{"formula": "Al1 Ga2 In2 N5", "sg": "R3m", "xc": "PET-OMat-S (machine-learned potential)", "bulk modulus [GPa]": 145}
{"formula": "AgAlSiO4", "sg": "I-4", "xc": "PBEsol", "bulk modulus [GPa]": 80}
{"formula": "Bi1 S3 Sc1", "sg": "P2₁/m", "xc": "PBE0", "bulk modulus [GPa]": 34}
{"formula": "As4 Hg2 Pb1 Sn1", "sg": "I4̄2m", "xc": "LDA", "bulk modulus [GPa]": 57}
{"formula": "Lu2TeH4", "sg": "R-3m", "xc": "MACE-MPA-0 (machine-learned potential)", "bulk modulus [GPa]": 79}
{"formula": "Ga5 In1 P6", "sg": "P31m", "xc": "PBEsol", "bulk modulus [GPa]": 81}
{"formula": "Y2Rh4AlGa3", "sg": "Amm2", "xc": "PET-MAD-S 1.6 (machine-learned potential)", "bulk modulus [GPa]": 127}
{"formula": "Au3 Ba1 Pt2", "sg": "Cmmm", "xc": "PET-OMat-S (machine-learned potential)", "bulk modulus [GPa]": 104}
{"formula": "As2 Ga3 Sb1", "sg": "P3m1", "xc": "PET-OMAD-S (machine-learned potential)", "bulk modulus [GPa]": 56}
{"formula": "Ga2 Sc1 Zn1", "sg": "R3̄m", "xc": "PET-MAD-S 1.6 (machine-learned potential)", "bulk modulus [GPa]": 82}
{"formula": "ordered Zr₀.₅Ti₀.₅Fe", "sg": "P4/mmm", "xc": "PBEsol", "bulk modulus [GPa]": 188}
{"formula": "KCdP", "sg": "P63/mmc", "xc": "PBEsol", "bulk modulus [GPa]": 33}
{"formula": "CaAu2Si", "sg": "R-3m", "xc": "PET-MAD-S 1.6 (machine-learned potential)", "bulk modulus [GPa]": 69}
{"formula": "Ca4CdCuO6", "sg": "C2/m", "xc": "HSE06", "bulk modulus [GPa]": 110}
{"formula": "As1 Cu2 P1 Si2 Ta2", "sg": "P4mm", "xc": "PET-OMat-S (machine-learned potential)", "bulk modulus [GPa]": 153}
{"formula": "ordered Ge₁.₅Sn₁.₅C", "sg": "Cm", "xc": "PET-OMat-S (machine-learned potential)", "bulk modulus [GPa]": 72}
{"formula": "Al1 Au1 S1 Se1", "sg": "P1̄", "xc": "PET-OMat-S (machine-learned potential)", "bulk modulus [GPa]": 64}
{"formula": "As1 La2 S1", "sg": "P4/mmm", "xc": "N12", "bulk modulus [GPa]": 75}
{"formula": "zircon-type ScVO₄", "sg": "I4₁/amd", "xc": "PBEsol", "bulk modulus [GPa]": 161, "experiment": "bulk modulus 178 GPa (zircon, 300 K, high-pressure powder XRD)"}
{"formula": "Cu1 In1 Mg2 Se4", "sg": "I4̄2m", "xc": "PET-OMAD-S (machine-learned potential)", "bulk modulus [GPa]": 53}
{"formula": "As1 Ni1 S1", "sg": "Pmn2₁", "xc": "PBEsol", "bulk modulus [GPa]": 130}
{"formula": "Eu4 Mg1 Se2 Te3", "sg": "R3m", "xc": "MACE-MPA-0 (machine-learned potential)", "bulk modulus [GPa]": 41}
{"formula": "YLuCo4Ge4", "sg": "Cmmm", "xc": "PBEsol", "bulk modulus [GPa]": 146}
{"formula": "Cu1 Ni1 Sb1", "sg": "F4̄3m", "xc": "HSE06", "bulk modulus [GPa]": 121}